{"compound": "In2AlN2As", "space_group": "Pm", "system": "Pb incorporated on the Al sublattice (Pb_Al) (site 1 of 2), 1 in 4", "method": "r2SCAN", "DOS near E_F (about ±0.4 eV) [states/eV per atom]": 0.110}
{"compound": "Pb2SnSe3(100) slab", "space_group": "Immm", "system": "4.3 Å film", "method": "r2SCAN+rVV10", "ionisation energy [eV]": 4.92}
{"compound": "LiYGa4", "space_group": "P-6m2", "system": "neutral Y vacancy, 36-atom cell, from the pure elements", "method": "LDA", "remark": "doubtful: it includes the strain energy of another functional's geometry", "formation enthalpy [eV]": 3.26}
{"compound": "SiH", "space_group": "P-3m1", "system": "sheet, 5 layers", "method": "r2SCAN+D3(BJ)", "separation of the outermost nuclei along the surface normal [Å]": 23.43}
{"compound": "Sr2TiPbO6", "space_group": "P4mm", "method": "PBE", "remark": "doubtful", "hole effective mass (harmonic mean over directions) [m0]": 1.399}
{"compound": "LiF", "space_group": "Fm-3m", "system": "neutral Li vacancy (V_Li), 54-atom cell", "method": "PBEsol", "calculated largest gap near E_F [eV]": 8.554, "calculated energy separation between the highest filled and lowest empty states [eV]": 0.000, "experiment": "undoped LiF (Fm-3m): band gap = 13.6 eV (direct)"}
{"compound": "ordered Al0.75In0.25(100) slab", "space_group": "I4/mmm", "system": "10.5 Å film", "method": "r2SCAN", "vacuum work function [eV]": 4.38}
{"compound": "hexagonal GaTe", "system": "ultrathin sheet, 1 layer", "method": "rev-vdW-DF2", "calculated band gap [eV]": 1.47, "experiment": "GaTe (P63/mmc): smallest direct gap = 1.45 eV (film, optical transmission)"}